[DFT-PBEsol] HfZrAl6 (space group I4mm): V/N = 17 Å³ per atom
[phonons at Γ and the response to a field (r2SCAN+rVV10)] PbSn2GeTe4 (space group Cm), temperature: 600, bands: hse06, carriers: holes, doping: 19: total (electronic + ionic) dielectric constant passed to AMSET = 166.6, effective polar phonon energy = 16 meV
[r2SCAN+U] K2FeO3 (space group Cmcm): largest atomic magnetic moment = 3.11 Bohr magnetons, spontaneous magnetization = 0.00 T, energetic preference for ferromagnetism over the lowest-lying alternative ordering = -109 meV per magnetic atom
[DFT-r2SCAN] VRuRh5Ir (space group Immm): width of the hyperbolic energy window = 0.00 eV, chroma in the L*a*b* color space = 0.0, CIELAB lightness = 90, a* (CIE 1976 L*a*b*) = 0.00, CIELAB yellow-blue coordinate b* = 0.0, lowest principal plasma energy = 7.03 eV
[perturbation theory (r2SCAN)] aluminum monotelluride (AlTe) (space group P63/mmc), temperature: 300, bands: hse06, carriers: electrons, doping: 19: ε∞ (AMSET input) = 7.1
[r2SCAN+rVV10 with the gap of HSE06, with independent particles] silver iodide (AgI) (space group F-43m): extinction coefficient k of the film at 193 nm = 1.27, film refractive index at 193 nm = 2.81
[r2SCAN+rVV10] rhombohedral BaTiO3 (space group R3m): V/N = 13 Å³ per atom; vs experiment: volume = 12.83 Å³/atom (diffraction)
[DFT-r2SCAN] Zn4GeAs2S3 (space group I-4m2): V/N = 21 Å³ per atom
[DFT-HSE06] Ga3N2O2F11 (space group C2/c): calculated band-gap energy = 5.1 eV
[DFT-r2SCAN] Sc4GaO (space group Cmcm): V/N = 18 Å³ per atom
[DD-r2SCANH with spin-orbit coupling] perovskite-type rubidium niobate (space group Amm2): offset of the lowest direct gap above the band gap computed with DD-r²SCANH = 0.90 eV
[DFT-HSE06] cerium oxyselenide (Ce2O2Se) (space group I4/mmm): calculated band-gap energy = 2.5 eV